We ran BEEF-vdW, with its ensemble's spread on MnP-type PtGe (space group Pnma) and found that its E_f is -0.41 eV atom⁻¹. Experiment gives it a formation enthalpy of -90.79 kJ/mol (direct synthesis calorimetry).
When rocksalt potassium fluoride is calculated with RPBE, the E_f is -2.63 eV atom⁻¹. In the lab, it shows a formation enthalpy of -567 kJ/mol (298.15 K, National Bureau of Standards evaluated thermochemical data).
We ran HSE06+D3 on Heusler AlNbNi2 and found that its E_f is -0.49 eV atom⁻¹.
When Nb2CAs MAX phase is calculated with LAK, the E_f is -0.66 eV atom⁻¹.
When c-trizirconium tetranitride is calculated with r²SCAN+D3, the E_f is -1.82 eV atom⁻¹.
When Nd3Te4 (space group I-43d) is calculated with r²SCAN+rVV10, the E_f is -1.70 eV atom⁻¹.
When Cs2Hg3I8 (space group Cm) is calculated with HSEsol, the E_f is -0.82 eV atom⁻¹.
We ran optB86b-vdW on cubic rubidium tetrahydridoborate (space group F-43m) and found that its E_f is -0.42 eV atom⁻¹. Measurements on RbBH4 (Fm-3m) find a formation enthalpy of -56.6 kcal/mol (298 K).
When TaCl5 (space group C2/m) is calculated with LDA, the E_f is -1.55 eV atom⁻¹. When it is measured, the formation enthalpy is -859 kJ/mol, or -1.484 eV/atom (monoclinic, 298 K).
We ran r²SCAN+D3 on PbCuAsS3 (space group Pmn21) and found that its E_f is -0.39 eV atom⁻¹.
When tetragonal cerium dicarbide is calculated with SCAN, the E_f is -0.28 eV atom⁻¹. Experiment gives CeC2 (I4/mmm) a formation enthalpy of -97.1 kJ/mol (tetragonal, 298 K).
When PbVO3Cl (space group Pnma) is calculated with revPBE (remark: it relaxed far from the starting structure), the E_f is -1.80 eV atom⁻¹.
We ran r²SCAN+D3 on AgPdI3O9 (space group P-1) and found that its E_f is -0.33 eV atom⁻¹.
When delta-hafnium(III) nitride is calculated with HSEsol, the E_f is -1.92 eV atom⁻¹. As measured, it has a formation enthalpy of -88.2 kcal/mol, or -1.91 eV/atom (B1, 298 K).
When rocksalt lanthanum mononitride (space group Fm-3m) (on the r2SCAN structure) is calculated with RPA, the E_f is -1.37 eV atom⁻¹. As measured, it has a formation enthalpy of -303.34 kJ/mol (rock-salt, 298 K).
When rocksalt thorium nitride is calculated with HSE06+D3, the E_f is -1.77 eV atom⁻¹. In experiments on it, the formation enthalpy is -93.5 kcal/mol (single crystal, 298 K).
When cubic caesium silver bismuth bromide is calculated with vdW-DF2, the E_f is -1.22 eV atom⁻¹.
We ran PBE0 on alpha-quartz-type gallium(III) arsenate (space group P3_121) and found that its E_f is -1.58 eV atom⁻¹. In experiments on it, the formation enthalpy is -240.6 kcal/mol (298 K).
When Al4BaSe7 (space group Pc) is calculated with r²SCAN, the E_f is -1.30 eV atom⁻¹.
We ran r²SCAN+D3 on disodium peroxide (space group P-62m) and found that its E_f is -1.25 eV atom⁻¹. When it is measured, the formation enthalpy is -510.9 kJ/mol (298 K).
When ytterbium dichloride (space group Pbca) is calculated with r²SCAN, the E_f is -2.60 eV atom⁻¹. Experiment gives YbCl2 (Pbca) a formation enthalpy of -184.5 kcal/mol (298 K, solution calorimetry).
When cotunnite (PbCl2) (space group Pnma) is calculated with HSE06, corrected for spin-orbit coupling, the E_f is -1.12 eV atom⁻¹. Experiment gives PbCl2 (Pnma) a formation enthalpy of -359.1 kJ/mol, or -1.241 eV/atom (C23, 298 K).
When Pt2Ce (space group Fd-3m) is calculated with r²SCAN, corrected for spin-orbit coupling, the E_f is -1.11 eV atom⁻¹.
We ran r²SCAN on dipotassium chromate (space group Pnma) and found that its E_f is -2.16 eV atom⁻¹. As measured, it has a formation enthalpy of -1414 kJ/mol.
We ran LDA on BaSm2Ti4O12 (space group Pm) and found that its E_f is -3.59 eV atom⁻¹.
We ran r²SCAN on TiRu2Ge (space group Fm-3m) and found that its E_f is -0.76 eV atom⁻¹.
We ran BLYP on common salt and found that its E_f is -1.93 eV atom⁻¹. Experimentally, it has a formation enthalpy of -411.3 kJ/mol, or -2.131 eV/atom (cubic, 298 K).
We ran HSEsol on Al5Co2 (space group P6_3/mmc) and found that its E_f is -0.35 eV atom⁻¹. Experimentally, it has a formation enthalpy of -70 kcal/mol (298 K).
We ran BLYP on Zr5Ge3 (space group P63/mcm) and found that its E_f is -0.66 eV atom⁻¹.
When orthorhombic silicon(IV) sulfide is calculated with PBE, the E_f is -0.68 eV atom⁻¹. Measurements on SiS2 (Ibam) find a formation enthalpy of -250.6 kJ/mol (298 K).
We ran HSE06, corrected for spin-orbit coupling on L12-ordered Pt3Cr and found that its E_f is -0.32 eV atom⁻¹.
When indium trifluoride (space group R-3c) is calculated with rVV10, the E_f is -2.59 eV atom⁻¹. Measurements on it find a formation enthalpy of -1189 kJ/mol.